{"compound": "GaInSeTe", "space_group": "No. 187", "system": "under uniaxial strain of +3.6% in the [11-20] direction", "method": "HSEsol", "remark": "doubtful: the step to a band edge, which was taken from another method's bands, may not hold here", "calculated band gap [eV]": 0.0}
{"compound": "cubic perovskite GaLaO3", "system": "at a pressure of 4 GPa", "method": "HSE06@PBE", "calculated band gap [eV]": 5.1, "experiment": "GaLaO3 (Pnma) at ambient pressure: band gap = 4.4 eV"}
{"compound": "O4SiTi", "space_group": "No. 3", "system": "at a pressure of 5 GPa", "method": "DFT-r2SCAN", "calculated band gap [eV]": 4.2}
{"compound": "LaYSc2O6", "space_group": "P-3m1", "system": "+0.75% biaxial strain in the (0001) plane", "method": "DFT-PBE", "calculated band gap [eV]": 3.3}
{"compound": "MoSeTe", "space_group": "No. 186", "system": "biaxially strained by +1% in the (0001) plane, cell otherwise fixed", "method": "DFT-r2SCAN", "calculated band gap [eV]": 0.6}
{"compound": "ZrO2", "system": "sheet", "method": "DFT-HSE06", "calculated band gap [eV]": 6.4}
{"compound": "BaTiO3", "space_group": "Amm2", "system": "+3% biaxial strain in the (001) plane, other dimensions held", "method": "PBE0", "calculated band gap [eV]": 4.4, "experiment": "unstrained BaTiO3 (P4mm): band gap = 3.1 eV (single crystal)"}
{"compound": "orthorhombic PtSi", "space_group": "Pnma", "system": "+1% uniaxial strain along [100]", "method": "DFT-PBE", "calculated band gap [eV]": 0.0, "experiment": "unstrained PtSi (B31, Pnma): band gap = 0 eV (a metal, no gap)"}
{"compound": "NbO10Sb2Ta", "space_group": "No. 6", "system": "ε_biax = -1.2% in the (001) plane", "method": "vdW-DF-C09", "calculated band gap [eV]": 0.9}
{"compound": "spinel LiNbO4Zn", "system": "under uniaxial strain of +0.8% in the [001] direction", "method": "vdW-DF-cx", "calculated band gap [eV]": 2.9}
{"compound": "Se2SnZn", "space_group": "No. 187", "method": "rev-vdW-DF2", "remark": "doubtful", "calculated band gap [eV]": 0.3}
{"compound": "wurtzite GaAs", "space_group": "P63mc", "system": "+2.25% shear strain between [11-20] and [1-100]", "method": "rSCAN", "calculated band gap [eV]": 0.8, "experiment": "GaAs (phase not stated): band gap = 1.43 eV (low-temperature grown)"}
{"compound": "AlO3Sc", "space_group": "No. 161", "system": "at a pressure of 5 GPa", "method": "DFT-PBEsol", "calculated band gap [eV]": 4.8}
{"compound": "wurtzite GaP", "space_group": "P63mc", "method": "PBE+D3", "calculated band gap [eV]": 1.3, "experiment": "GaP (P63mc): band gap = 2.19 eV (nanostructure, film, 10 K, photoluminescence excitation)"}
{"compound": "BiO3Sc", "space_group": "No. 99", "method": "DFT (LDA)", "calculated band gap [eV]": 1.3}
{"compound": "In2BAl3N6", "space_group": "Cm", "method": "DFT-PBE", "calculated band gap [eV]": 1.7}